First-principles data

Q: What does MACE-MPA-0 (machine-learned potential) give for HgB2GeO6 in R-3?
A: The shear modulus (Hill average) is 40.09 GPa, the Young's modulus (Hill average) is 108.9 GPa, the elastic constant C11 is 282.2 GPa, the elastic constant C12 is 113.1 GPa, the elastic constant C13 is 79.19 GPa and the elastic constant C33 is 138.1 GPa.

Q: What does GAM give for LiAg2TlSe2 in P-3m1 (remark: doubtful: the gap is so narrow that the bands may be inverted)?
A: The hole mass (harmonic mean over directions) is 0.105 m_e.

Task: estimate the PBEsol result for Cs2HfF4Br2 in C2/m.
Answer: bulk modulus 13 GPa

Q: What does PET-MAD-S 1.6 (machine-learned potential) give for BeZnSnGeP4 in Aem2?
A: The formation energy is -0.3 eV per atom.

Q: What does PBEsol give for vacancy-ordered double perovskite cesium tellurium bromide in Fm-3m (uniaxial strain ∥ [001]: +0.75%)?
A: The electron effective mass is 0.39 electron masses.

Task: estimate the r2SCAN+D3(BJ) result for rhombohedral molybdenum disulfide (sheared by +4.5% between the [11-20] and [0001] axes).
Answer: hole mass (harmonic mean over directions) 0.706 m_e, energy relative to the unstrained cell 1.986 meV/atom and shear stress 0.780 GPa
Experiment gives unstrained MoS2 (2H, P63/mmc) a hole mass of 0.8 m_e (in the basal plane, 20 K, ARPES).

Q: What does PBEsol give for CaGa2AsPO7 in R3?
A: The formation energy is -2.0 eV per atom.

Q: What does PBEsol give for C6H14N4O4Se2 in P-1?
A: The calculated smallest direct gap is 2.072 eV.